Calculated properties

With N12, we obtain for the (1 0 1) facet of tetragonal zirconium tantalum germanide (Zr$_2$TaGe$_2$) (P4/mbm) (slab thickness = 9.9 Å) (remark: doubtful: it includes the strain energy of another functional's geometry) a specific surface energy of 2.49 J m⁻².

Calculations on the (10$\bar{1}$0) facet of hexagonal U-Rh-In compound URhIn (P$\bar{6}$2m) (slab thickness = 6.2 Å) with PBEsol+SOC yield a work function of 3.28 eV.

Calculations on SrRhGa (P4/nmm) with PET-MAD-S 1.6 (machine-learned potential) yield a min. optical phonon freq. at Γ (imag. as negative) of 99.33 1/cm.

With mTASK, we obtain for the (1 0 0) facet of tetragonal Zr-Au-Ag compound Zr$_2$AuAg (I4/mmm) (slab thickness = 6.3 Å) a work function of 3.13 eV.

Calculations on a neutral Cu-on-Al antisite defect (CuAl) (site 1 of 3) in tetragonal Pt-Cu-Al compound PtCuAl$_6$ (P4/mmm) (32-atom supercell, referenced to the pure elements) with DFT (r2SCAN) yield a formation energy E$_f$ of 0.14 eV.

With SOGGA, we obtain for tetragonal La-Au-In compound LaAu$_2$In$_2$ (I4/mmm) (remark: doubtful: it includes the strain energy of another functional's geometry) a formation enthalpy of -0.58 eV per atom.

With OFR2, we obtain for hexagonal Y-Ag-Al compound YAgAl (P$\bar{6}$m2) an average DOS within approximately ±0.4 eV of the Fermi level of 0.570 states/eV per atom.

With HSE12s, we obtain for the (1 0 1) facet of tetragonal Sr-Pd compound Sr$_2$Pd (I4/mcm) (slab thickness = 12.7 Å) a work function of 2.59 eV.

Calculations on cubic ordered K$_{0.5}$Rb$_{0.5}$UO$_3$ (Fm$\bar{3}$m) with DFT (PBEsol) yield a G$_{Hill}$ of 70.91 GPa, a VRH Young's modulus of 182.4 GPa, a maximum zone-centre phonon frequency ω$_{max}$ of the modelled cell of 791.9 1/cm, a highest spin moment of any atom of 0.846 μ_B, a mixing enthalpy with respect to Pm$\bar{3}$m RbUO$_3$ and Pm$\bar{3}$m KUO$_3$ of 0.436 meV/atom and a polycrystalline Poisson's ratio ν (Hill average) of 0.286.

With mBEEF, we obtain for the (0 1 0) facet of orthorhombic Ti-Mo-Al compound TiMoAl$_2$ (Imm2) (slab thickness = 8.4 Å) a work function of 4.40 eV.

With MACE-MPA-0 (machine-learned potential), we obtain for hexagonal Y-Pd-Sn compound Y$_3$Pd$_2$Sn$_3$ (P$\bar{6}$2m) (remark: without LO-TO splitting) an ω$_{max}$(Γ) of 159 1/cm.

Calculations on monoclinic ordered In$_{0.8}$Ga$_{0.2}$As (Cm) with hybrid DFT (HSE06) yield a calculated widest band gap in the vicinity of the Fermi level of 0.469 eV and a calculated ε(lowest unoccupied) − ε(highest occupied) of 0.469 eV. Measurements on In0.8Ga0.2As (alloy, zinc blende, F-43m) find a band gap of 0.51 eV (film, 300 K, photoluminescence).